Simulation summary

Q: What does DFT-r2SCAN give for RhMoO5 (space group Amm2) (P = 2 GPa)?
A: The length of lattice vector a is 3.739 angstrom, the b lattice parameter is 3.891 angstrom, the c-axis lattice parameter is 12.24 angstrom, the theoretical density is 5.199 g/cm3, the mean nearest-neighbour distance is 1.872 angstrom and the average distance from the Rh site to its 6 nearest neighbors is 1.950 angstrom.

Task: estimate the MACE-MPA-0 (machine-learned potential) result for Lu2Fe17 (space group R-3m).
Answer: cell volume per atom 13.4 Å3/atom

Task: estimate the DFT-r2SCAN result for In2SnS (space group I-42d) ((001) in-plane biaxial strain of +3%).
Answer: length of lattice vector a 6.421 angstrom, c-axis lattice parameter 12.35 angstrom, theoretical density 4.962 g/cm3, mean nearest-neighbour distance 2.717 angstrom, minimum first-shell distance around Sn 2.806 angstrom and longest Sn–X distance (X = first-shell neighbor) 2.806 angstrom

Q: What does DFT-r2SCAN give for Zr6TiV3Ag2 (space group Cmcm) (remark: not the ground state; doubtful)?
A: The N(E) within ~0.4 eV of E_F is 0.842 states/eV per atom, the spin polarization around the Fermi energy is -24.77 %, the maximum local spin moment is 2.332 Bohr magnetons and the ΔE relative to the I4mm configuration is 6.776 meV atom⁻¹.

Q: What does mTASK give for Sn2HfSSe5 (space group P3m1)?
A: The electron effective mass is 0.43 m_0.

Task: estimate the DFT-PBEsol result for Mn2Fe2Al7 (space group C2/m).
Answer: cell volume per atom 13.1 Å3/atom

Q: What does r²SCAN+rVV10 give for Sn2HgS3 (space group I4/mmm)?
A: The lowest optical phonon frequency at Γ (imaginary shown as negative) is 32.71 cm-1.

Task: estimate the PBEsol+SOC result for Co2NiSn (space group P4/mmm).
Answer: magnetic moment 0.53 Bohr magnetons per atom

Q: What does TASK give for Al2TaC2 (space group Imm2)?
A: The N(E) within ~0.4 eV of E_F is 0.325 states/eV per atom.

Q: What does DFT (LDA) give for C12H12S4 (space group P2_1/c) (P = 1 GPa)?
A: The cell volume per atom is 8.8 Å3/atom.
Measurements on C12H12S4 (P21/c) at ambient pressure find a volume of 10.66 Å³/atom (296 K, diffraction).

Q: What does DFT-r2SCAN give for LiZrCu4 (space group F-43m)?
A: The theoretical density is 7.058 g/cm3, the mean nearest-neighbour distance is 2.576 angstrom, the length of lattice vector a is 6.921 angstrom and the average distance from the Li site to its 16 nearest neighbors is 2.900 angstrom.

Q: What does DFT-PBEsol give for Ti2WSn (space group Cmcm) (strained +0.75% in shear between [010] and [001])?
A: The N(E) within ~0.2 eV of E_F is 0.409 states/eV per atom, the ΔE vs. the undeformed cell is 0.178 meV atom⁻¹ and the shear stress σ_s is 0.441 GPa.